- ε-Fe3N: SCAN computed energy band gap 0.0 eV
- SrHgGeSe4 [Ama2], at 3 GPa: HSE06 hybrid DFT computed energy band gap 1.9 eV [experimental value: SrHgGeSe4 (Ama2) at ambient pressure: band gap = 2.42 eV (powder)]
- Ga5NiTaTi [P4/mmm]: HSE06 hybrid DFT computed energy band gap 0.0 eV
- Ni3Ti3Si2Ge [P-6]: r2SCAN meta-GGA computed energy band gap 0.0 eV
- CuAu-ordered GaCuS2: DD-RSH-CAM computed energy band gap 2.1 eV [experimental value: GaCuS2 (chalcopyrite, I-42d): band gap = 2.4 eV]
- C7H6FN3O4S2 [P1]: B1WC computed energy band gap 4.7 eV
- minrecordite (ZnCaC2O6): evGW0@r2SCAN computed energy band gap 7.7 eV
- ScPdCu3Ni [R3m], +1% biaxial strain in the (0001) plane: GGA-PBEsol computed energy band gap 0.0 eV
- SnZrHfS6 [R-3]: PBE0 computed energy band gap 2.0 eV
- Rh2FeSe6 [C2/m]: optPBE-vdW computed energy band gap 0.0 eV
- Mo3NbHf2 [R-3m], -1% biaxial strain in the (0001) plane: r2SCAN meta-GGA computed energy band gap 0.0 eV
- Ni3Al [I4/mmm]: HSE03 computed energy band gap 0.0 eV [experimental value: Ni3Al (phase not stated): band gap = 0 eV (metallic, no gap)]
- Ga2In [I4/mmm], +1% biaxial strain in the (001) plane: HSE06 hybrid DFT computed energy band gap 0.0 eV
- In6CoLa [P4/mmm]: BEEF-vdW computed energy band gap 0.0 eV
- Pb3BeS4 [R-3m]: HSE06 hybrid DFT computed energy band gap 0.0 eV
- Mg3BN3 [P4/mmm], +2% biaxial strain in the (001) plane: HSE06 hybrid DFT computed energy band gap 1.1 eV
- Bi2BaS6 [P-31m]: HSE06 hybrid DFT computed energy band gap 0.8 eV
- La2Sb2Te3 [R-3m]: optB88-vdW computed energy band gap 0.0 eV
- C10H12N2 [P21/c], at 2 GPa: evGW@r2SCAN computed energy band gap 6.6 eV
- NbAgO3 [C2/m]: PBE0 computed energy band gap 4.1 eV [experimental value: NbAgO3 (phase not stated): band gap = 2.9 eV]
- CrHf2 [C2/m]: HSE06 hybrid DFT computed energy band gap 0.0 eV
- Sb5AlN3As3 [P3m1]: HSE06 hybrid DFT computed energy band gap 0.0 eV
- Ag5Al6 [Immm], at 6 GPa: GGA-PBEsol computed energy band gap 0.0 eV
- Ti3Pd5 [P4/mmm], +1.2% uniaxial strain along [100]: HSE03 computed energy band gap 0.0 eV